Computed values

[MACE-MPA-0 (machine-learned potential)] Al2GeO2 [I4/mmm]: formation energy per atom = -1.66 eV per atom
[DFT-PBEsol] hexagonal Al4SiC4, under uniaxial strain of -1% in the [0001] direction: V/N = 11.2 Å³/atom [measured: unstrained Al4SiC4 (P63mc): volume 11.20 Å³/atom (298 K, diffraction)]
[DFT (r2SCAN)] phi-AgIn2, under uniaxial strain of +0.75% in the [001] direction (remark: doubtful: the k-mesh, or the interpolation on it, may be too coarse): cell length a = 6.839 angstrom, length of lattice vector c = 5.778 angstrom, minimum first-shell distance around Ag = 2.889 angstrom [measured: unstrained AgIn2 (tetragonal, I4/mcm): a = 6.869, c = 5.604 Å]
[DFT (r2SCAN)] rhombohedral BaBi2Sc2S7 [R32]: orientationally averaged effective hole mass (harmonic average) = 4.379 m₀